Computed values

formula, symmetry, observed, method, result
Ni3Pt5, P4/mmm, -, DFT-r2SCAN, pressure coefficient dω/dp of the highest optical phonon 2.4 cm-1/GPa; mode Grüneisen parameter γ of the highest optical phonon 2.33; K 241 GPa
L12 FeNi₃, -, -, DFT-r2SCAN, pressure coefficient dω/dp of the highest optical phonon 3.0 cm-1/GPa; mode Grüneisen parameter γ of the highest optical phonon 2.16; minimum mode Grüneisen parameter for frequencies at or above 50 cm-1 1.8; K 210 GPa
ZrP2S6, P42/m, -, DFT-r2SCAN, pressure coefficient dω/dp of the highest optical phonon 6.0 cm-1/GPa; mode Grüneisen parameter γ of the highest optical phonon 0.22; minimum mode Grüneisen parameter for frequencies at or above 50 cm-1 0.01; K 23 GPa
Sc2RuAl3, P63/mmc, -, DFT-r2SCAN, pressure coefficient dω/dp of the highest optical phonon 6.4 cm-1/GPa; mode Grüneisen parameter γ of the highest optical phonon 1.58; K 118 GPa
CdGaAsS, R3m, -, DFT-r2SCAN, pressure coefficient dω/dp of the highest optical phonon 7.4 cm-1/GPa; mode Grüneisen parameter γ of the highest optical phonon 1.55; minimum mode Grüneisen parameter for frequencies at or above 50 cm-1 -1.4; K 66 GPa
BaMnGe, P4/nmm, -, DFT-r2SCAN, pressure coefficient dω/dp of the highest optical phonon 2.5 cm-1/GPa; mode Grüneisen parameter γ of the highest optical phonon 0.35; minimum mode Grüneisen parameter for frequencies at or above 50 cm-1 0.35; K 28 GPa
MgZnPdO4, Imma, -, DFT-r2SCAN, pressure coefficient dω/dp of the highest optical phonon 5.5 cm-1/GPa; mode Grüneisen parameter γ of the highest optical phonon 1.33; minimum mode Grüneisen parameter for frequencies at or above 50 cm-1 -0.43; K 159 GPa
Mn5Fe, Cmmm, -, DFT-r2SCAN, pressure coefficient dω/dp of the highest optical phonon 5.2 cm-1/GPa; mode Grüneisen parameter γ of the highest optical phonon 1.56; minimum mode Grüneisen parameter for frequencies at or above 50 cm-1 0.7; K 82 GPa
Y₄Zr₃O₁₂, P1̄, -, DFT-r2SCAN, pressure coefficient dω/dp of the highest optical phonon 4.1 cm-1/GPa; mode Grüneisen parameter γ of the highest optical phonon 0.97; minimum mode Grüneisen parameter for frequencies at or above 50 cm-1 -2.6; K 167 GPa
triclinic copper tungstate, -, "bulk modulus = 139 GPa (triclinic cuproscheelite, high-pressure powder x-ray diffraction)", DFT-r2SCAN, pressure coefficient dω/dp of the highest optical phonon 1.6 cm-1/GPa; mode Grüneisen parameter γ of the highest optical phonon 0.15; K 87 GPa
Fe12CoGe3, Pm-3m, -, DFT-r2SCAN, pressure coefficient dω/dp of the highest optical phonon 3.6 cm-1/GPa; mode Grüneisen parameter γ of the highest optical phonon 1.95; minimum mode Grüneisen parameter for frequencies at or above 50 cm-1 1.35; K 163 GPa
YAu₂, I4/mmm, -, DFT-r2SCAN, pressure coefficient dω/dp of the highest optical phonon 3.2 cm-1/GPa; mode Grüneisen parameter γ of the highest optical phonon 2.10; minimum mode Grüneisen parameter for frequencies at or above 50 cm-1 1.7; K 105 GPa
tetragonal pentavanadium trisilicide, -, -, DFT-r2SCAN, pressure coefficient dω/dp of the highest optical phonon 4.9 cm-1/GPa; mode Grüneisen parameter γ of the highest optical phonon 1.83; minimum mode Grüneisen parameter for frequencies at or above 50 cm-1 0.7; K 207 GPa
Cr₅Ge₃, I4/mcm, -, DFT-r2SCAN, pressure coefficient dω/dp of the highest optical phonon 5.4 cm-1/GPa; mode Grüneisen parameter γ of the highest optical phonon 1.59; minimum mode Grüneisen parameter for frequencies at or above 50 cm-1 0.7; K 81 GPa
1T-TiTe2, P-3m1, "bulk modulus = 28.6 GPa (1T, CdI2-type trigonal, powder, high-pressure synchrotron XRD)", r2SCAN+rVV10, pressure coefficient dω/dp of the highest optical phonon 8.3 cm-1/GPa; mode Grüneisen parameter γ of the highest optical phonon 0.87; minimum mode Grüneisen parameter for frequencies at or above 50 cm-1 0.6; K 28 GPa
YZnSn₂, P4/nmm, -, DFT-r2SCAN, pressure coefficient dω/dp of the highest optical phonon 4.9 cm-1/GPa; mode Grüneisen parameter γ of the highest optical phonon 1.76; minimum mode Grüneisen parameter for frequencies at or above 50 cm-1 1.3; K 65 GPa
Y₃Zn₁₁, Immm, -, DFT-r2SCAN, pressure coefficient dω/dp of the highest optical phonon 4.6 cm-1/GPa; mode Grüneisen parameter γ of the highest optical phonon 1.73; minimum mode Grüneisen parameter for frequencies at or above 50 cm-1 1.4; K 84 GPa
YZnSn, P6₃/mmc, -, DFT-r2SCAN, pressure coefficient dω/dp of the highest optical phonon 4.2 cm-1/GPa; mode Grüneisen parameter γ of the highest optical phonon 1.38; minimum mode Grüneisen parameter for frequencies at or above 50 cm-1 0.6; K 68 GPa
half-Heusler TiNiSb, -, -, DFT-r2SCAN, pressure coefficient dω/dp of the highest optical phonon 3.5 cm-1/GPa; mode Grüneisen parameter γ of the highest optical phonon 2.02; minimum mode Grüneisen parameter for frequencies at or above 50 cm-1 1.83; K 131 GPa
lead selenide, Cmcm, PbSe (Fm-3m): bulk modulus = 48.5 GPa, r2SCAN+rVV10, pressure coefficient dω/dp of the highest optical phonon 3.4 cm-1/GPa; mode Grüneisen parameter γ of the highest optical phonon 0.90; minimum mode Grüneisen parameter for frequencies at or above 50 cm-1 -0.7; K 36 GPa
Tl₃AsS₃, R3m, -, r2SCAN+rVV10, pressure coefficient dω/dp of the highest optical phonon 2.9 cm-1/GPa; mode Grüneisen parameter γ of the highest optical phonon 0.21; minimum mode Grüneisen parameter for frequencies at or above 50 cm-1 0.16; K 26 GPa
monoclinic indium tantalate, -, bulk modulus = 179 GPa (wolframite), DFT-r2SCAN, pressure coefficient dω/dp of the highest optical phonon 4.8 cm-1/GPa; mode Grüneisen parameter γ of the highest optical phonon 1.11; minimum mode Grüneisen parameter for frequencies at or above 50 cm-1 -1.62; K 190 GPa
dicobalt boride, I4/mcm, -, DFT-r2SCAN, pressure coefficient dω/dp of the highest optical phonon 3.3 cm-1/GPa; mode Grüneisen parameter γ of the highest optical phonon 1.71; minimum mode Grüneisen parameter for frequencies at or above 50 cm-1 1.29; K 277 GPa
HfNb₂C₃, P3̄m1, -, DFT-r2SCAN, pressure coefficient dω/dp of the highest optical phonon 2.3 cm-1/GPa; mode Grüneisen parameter γ of the highest optical phonon 1.04; minimum mode Grüneisen parameter for frequencies at or above 50 cm-1 0.55; K 288 GPa